Computed values

## L10 FeNi [No. 123]
DFT (PBE) results
density of states within about 0.2 eV of the Fermi level: 0.624 states/eV per atom
mean Fermi velocity: 4.670 10⁵ m/s
spin polarisation near the Fermi level: -28.80 %
largest spin moment on one atom: 2.535 μB
experiment: FeNi (alloy, Fm-3m): ordered moment 2.6 μB (for Fe, neutron diffuse scattering)

## C$_{4}$N$_{2}$Ta$_{3}$Ti$_{3}$ [No. 99]
optB88-vdW results
density of states within about 0.4 eV of the Fermi level: 0.364 states/eV per atom